Crystal, Space group, Case, Functional, Remark, Result, measured
Sr2InSbN4, C2/m, -, DFT-PBEsol, doubtful: it includes the strain energy of another functional's geometry, ΔEf -0.28 eV atom⁻¹, -
beta′-AgZn, Pm-3m, +0.75% uniaxial strain along [110], DFT-PBEsol, "doubtful: the k-mesh, or the interpolation on it, may be too coarse", density 9.545 g/cm3; average nearest-neighbour interatomic distance 2.690 angstrom; distance from silver to the closest atom in its first coordination shell 2.690 angstrom; longest Ag–X distance (X = first-shell neighbor) 2.702 angstrom; mean lateral strain ε_lat -0.489 %, -
MgCd2ZnO4, P3m1, (10-10) in-plane biaxial strain of +1.2%, DFT-PBEsol, -, lattice constant c 11.34 angstrom; density 5.582 g/cm3; average nearest-neighbour interatomic distance 2.046 angstrom; distance from magnesium to the closest atom in its first coordination shell 1.975 angstrom; longest Mg–X distance (X = first-shell neighbor) 2.039 angstrom; out-of-plane strain ε⊥ for the (10-10) orientation -1.523 %, -
Ba2Bi2O5, P21/c, -, HSE06@PBE, -, calculated bandgap energy 3.08 eV, -
Mg2Zn2S3Te, P3m1, -, DFT-PBE, -, direction-averaged hole mass mh (harmonic mean) 0.412 mₑ, -
Na2AgBiSb2, P-4m2, -, PET-MAD-S 1.6 (machine-learned potential), doubtful: it relaxed to a cell whose proportions differ from the given one's by over 8%, ΔEf -0.19 eV atom⁻¹, -
Ca3Mn4Ge4, I-43m, -, DFT-PBE, -, total magnetic moment per atom 0.56 μ_B/atom, -
FeCo3PtNi3, P4mm, -, PET-OMat-S (machine-learned potential), -, second-order elastic constant C44 128.9 GPa, -
CoFe, Cmmm, -, DFT-PBEsol, -, atomic volume 11.0 Å3/atom, CoFe (Pm-3m): volume = 11.66 Å³/atom (diffraction)
K2MgHfO4, C2/m, uniaxially strained by -2% along [001], DFT-PBE, doubtful, direction-averaged hole mass mh (harmonic mean) 1.964 mₑ, -
Rb2CaH4, I4/mmm, -3% biaxial strain in the (110) plane, WC, without LO-TO splitting, ω_max(Γ) 1205 1/cm, -
RhZr, Pm-3m, -, revPBE, -, ΔEf -0.77 eV atom⁻¹, -
Ca2AlTaO6, P4/mmm, -, HSE06@PBE, -, calculated smallest valence-to-conduction band gap at the same k-point 4.149 eV, -
La2TiGaO6, R-3, -, DFT-PBEsol, -, ΔEf -3.05 eV atom⁻¹, -
SbGaAl2N4, Pm, -, MACE-MPA-0 (machine-learned potential), -, atomic volume 13.0 Å3/atom, -
ordered Sn0.375Si0.625, R3m, -, GFN1-xTB (tight binding), -, atomic volume 25.8 Å3/atom, -